First-principles data

AlCrO4 in Cmcm by r2SCAN+U => mean atomic volume 10.7 Å³/atom
Mn3CuP2 in P-4m2 by r2SCAN meta-GGA => mean atomic volume 14.9 Å³/atom
orthorhombic RbU$_{2}$O$_{6}$ in Ima2, No. 46 by r2SCAN meta-GGA => mean atomic volume 18.4 Å³/atom
rhombohedral Th$_{2}$Ni$_{3}$S$_{2}$ in R-3m, No. 166 by r2SCAN meta-GGA => mean atomic volume 20.6 Å³/atom
orthorhombic Cs$_{2}$SrMgBi$_{2}$ in Pmc2$_{1}$, No. 26 by r2SCAN+rVV10 => mean atomic volume 39.0 Å³/atom
NiAs-type BaO in P6$_{3}$/mmc, No. 194 by r2SCAN meta-GGA => mean atomic volume 20.6 Å³/atom
Rh2Be15Ga2 in P-6m2 by GGA-PBE => mean atomic volume 9.3 Å³/atom
CuB9N9I in P-6, No. 174 by r2SCAN+rVV10 => mean atomic volume 11.2 Å³/atom
CsLiAu2Te2 in Cccm by r2SCAN+rVV10 => mean atomic volume 31.2 Å³/atom
monoclinic CuFe$_{3}$S$_{5}$ in Cc, No. 9 by r2SCAN meta-GGA => mean atomic volume 20.0 Å³/atom
monoclinic Pb$_{2}$LuSbO$_{6}$ in C2, No. 5 by r2SCAN+rVV10 => mean atomic volume 14.0 Å³/atom
monoclinic La(CN$_{2}$)I in P2$_{1}$/m, No. 11 by r2SCAN+rVV10 => mean atomic volume 19.9 Å³/atom
monoclinic EuZrSiO$_{5}$ in C2/c, No. 15 by r2SCAN meta-GGA => mean atomic volume 13.4 Å³/atom
orthorhombic ordered InBr$_{0.5}$Cl$_{0.5}$ in Amm2, No. 38 by HSEsol => mean atomic volume 29.7 Å³/atom
orthorhombic Ti$_{3}$Fe$_{2}$NiGe$_{3}$ in Amm2, No. 38 by r2SCAN meta-GGA => mean atomic volume 14.0 Å³/atom
monoclinic LuOF in P2$_{1}$/c, No. 14 by r2SCAN+rVV10 => mean atomic volume 13.2 Å³/atom
Ba3Pt in P63/mmc by r2SCAN meta-GGA => mean atomic volume 51.4 Å³/atom
Co2NiB3 in P21/m by GGA-PBE => mean atomic volume 7.9 Å³/atom
tetragonal Mn$_{2}$Fe$_{2}$CoAl$_{2}$ in I4/mmm, No. 139 by r2SCAN meta-GGA => mean atomic volume 12.8 Å³/atom
Cu2FeTiS4 in P-42m by r2SCAN meta-GGA => mean atomic volume 20.3 Å³/atom
InMn$_4$Y in #216 by r2SCAN meta-GGA => mean atomic volume 18.4 Å³/atom
tetragonal SrCuN in P4$_{2}$/mmc, No. 131 by r2SCAN meta-GGA => mean atomic volume 17.3 Å³/atom; vs experiment: SrCuN (Pnma): volume = 17.92 Å³/atom (diffraction)
hexagonal YAl$_{3}$C$_{3}$ in P6$_{3}$/mmc, No. 194 by r2SCAN meta-GGA => mean atomic volume 12.5 Å³/atom
LiIr2B2 in I4/mmm by r2SCAN meta-GGA => mean atomic volume 11.4 Å³/atom